When B₂AsP (Cm, no. 8) is calculated with r2SCAN, the mean atomic volume is 12.6 Å³/atom.
When Sn₄Si₃C (P3m1, no. 156) is calculated with GFN1-xTB (tight binding), the mean atomic volume is 23.4 Å³/atom.
We ran optB88-vdW on LiRhPdZn (F4̄3m, no. 216) and found that its mean atomic volume is 13.5 Å³/atom.
When RuCu₂Ag (F4̄3m, no. 216) is calculated with HSE06, the mean atomic volume is 14.5 Å³/atom.
We ran PBEsol on In₂AsBi (I4̄2d, no. 122) and found that its mean atomic volume is 32.7 Å³/atom.
We ran r2SCAN+SOC on YPbGe (Pm, no. 6) and found that its mean atomic volume is 25.0 Å³/atom.
We ran SevenNet-0 (machine-learned potential) on BaPdSi₃ (I4mm, no. 107) and found that its mean atomic volume is 20.2 Å³/atom.
We ran HSE06 on Mn₃PtN antiperovskite (remark: not the ground state) and found that its mean atomic volume is 13.2 Å³/atom. Measurements on it find a volume of 12.53 Å³/atom (diffraction).
When ordered GaAs₀.₇₅Sb₀.₂₅ (Amm2, no. 38) is calculated with LDA, the mean atomic volume is 23.6 Å³/atom.
We ran PBEsol on hexagonal zirconium monoxide (P6̄2m, no. 189) and found that its mean atomic volume is 12.6 Å³/atom. When ZrO (Fm-3m) is measured, the volume is 12.33 Å³/atom (diffraction).
When InSeO₃F (P2₁/m, no. 11) is calculated with r2SCAN, the mean atomic volume is 15.0 Å³/atom.
We ran SevenNet-0 (machine-learned potential) on ordered AlP₀.₂As₀.₂Sb₀.₆ (R3m, no. 160) and found that its mean atomic volume is 26.6 Å³/atom.
When Sc2YAl2N5 (R3m) is calculated with r2SCAN, the mean atomic volume is 10.8 Å³/atom.
When BaSnSeO6 (P312) is calculated with SevenNet-0+D3(BJ) (machine-learned potential), the mean atomic volume is 15.2 Å³/atom.
We ran r2SCAN on RbKAgP (P2₁/m, no. 11) and found that its mean atomic volume is 29.7 Å³/atom.
When Mo₃Rh₂Co (P6̄m2, no. 187) is calculated with PBEsol, the mean atomic volume is 13.8 Å³/atom.